Calculated properties

PdScSi in #189 / MACE-MPA-0 (machine-learned potential) (remark: without LO-TO splitting) / highest-frequency Γ mode without LO–TO splitting 323 cm^-1
Co2LaMn2P4Y in #21 / DFT (r2SCAN) (remark: without LO-TO splitting) / highest-frequency Γ mode without LO–TO splitting 430 cm^-1
Ga4PSb3 in #215, -4.5% uniaxial strain along [111] / DFT (r2SCAN) (remark: without LO-TO splitting) / highest-frequency Γ mode without LO–TO splitting 337 cm^-1
Ni3In2Se2 in R-3m / DFT-PBEsol (remark: without LO-TO splitting) / highest-frequency Γ mode without LO–TO splitting 338 cm^-1
tantalum(IV) selenide in #166, +3.38% shear strain between [1-100] and [11-20] / rVV10 (remark: without LO-TO splitting) / highest-frequency Γ mode without LO–TO splitting 250 cm^-1
ZrMo2O8 in C2/m, +3.38% shear strain between [100] and [010] / r2SCAN+D3(BJ) (remark: without LO-TO splitting) / highest-frequency Γ mode without LO–TO splitting 998 cm^-1
AgAs2Ga3Se2 in #115 / DFT (LDA) (remark: without LO-TO splitting) / highest-frequency Γ mode without LO–TO splitting 281 cm^-1
Ge5SnS5Te in P3m1 / r2SCAN+rVV10 (remark: doubtful: it relaxed to a cell whose proportions differ from the given one's by over 8%; without LO-TO splitting) / highest-frequency Γ mode without LO–TO splitting 344 cm^-1
Al3As5In2 in #119, at 3 GPa / hybrid DFT (HSE06) (remark: without LO-TO splitting) / highest-frequency Γ mode without LO–TO splitting 393 cm^-1
InRh2Ti in #225 / DFT-PBEsol (remark: without LO-TO splitting) / highest-frequency Γ mode without LO–TO splitting 205 cm^-1
Al3PtTiW in #38 / DFT-PBEsol (remark: without LO-TO splitting) / highest-frequency Γ mode without LO–TO splitting 374 cm^-1
Si4GeSn3 in P2 / PET-OMat-S (machine-learned potential) (remark: without LO-TO splitting) / highest-frequency Γ mode without LO–TO splitting 405 cm^-1
AlH5Tl2 in #123 / DFT-PBEsol (remark: without LO-TO splitting) / highest-frequency Γ mode without LO–TO splitting 1431 cm^-1
Ag4Li2InGa in Cmmm, on the lattice of Ag4Zn2InGa / hybrid DFT (HSE06) (remark: without LO-TO splitting) / highest-frequency Γ mode without LO–TO splitting 350 cm^-1
InMgScSi in #47 / DFT-PBEsol (remark: without LO-TO splitting) / highest-frequency Γ mode without LO–TO splitting 295 cm^-1
CdS3Zn2 in #9, at 4 GPa / DFT-PBEsol (remark: without LO-TO splitting) / highest-frequency Γ mode without LO–TO splitting 356 cm^-1
MnNi2Pt in #123 / hybrid DFT (HSE06) (remark: without LO-TO splitting) / highest-frequency Γ mode without LO–TO splitting 251 cm^-1
CoMn in #221, +1.2% biaxial strain in the (110) plane / hybrid DFT (HSE06) (remark: doubtful; without LO-TO splitting) / highest-frequency Γ mode without LO–TO splitting 269 cm^-1
AsGa4PSb2 in #25 / DFT-PBEsol (remark: without LO-TO splitting) / highest-frequency Γ mode without LO–TO splitting 323 cm^-1
Cd3Zn2Se3STe in Cm, +1% uniaxial strain along [010] / CHGNet 0.3.0+D3(BJ) (machine-learned potential) (remark: without LO-TO splitting) / highest-frequency Γ mode without LO–TO splitting 241 cm^-1
wurtzite CdS in P63mc, -2% uniaxial strain along [0001] / DFT-PBEsol (remark: without LO-TO splitting) / highest-frequency Γ mode without LO–TO splitting 298 cm^-1; vs observed: CdS (F-43m): highest zone-centre phonon = 246 cm⁻¹ (film, 4.1 nm, 100 K, in situ resonant Raman)
CaCd2Sb2 in #164, at 2 GPa / DFT (r2SCAN) (remark: without LO-TO splitting) / highest-frequency Γ mode without LO–TO splitting 177 cm^-1
O6P2Ra in #162, on the lattice of RaAs2O6 / DFT (r2SCAN) (remark: without LO-TO splitting) / highest-frequency Γ mode without LO–TO splitting 814 cm^-1
S3SeZn4 in #115, at 16 GPa / DFT (r2SCAN) (remark: without LO-TO splitting) / highest-frequency Γ mode without LO–TO splitting 392 cm^-1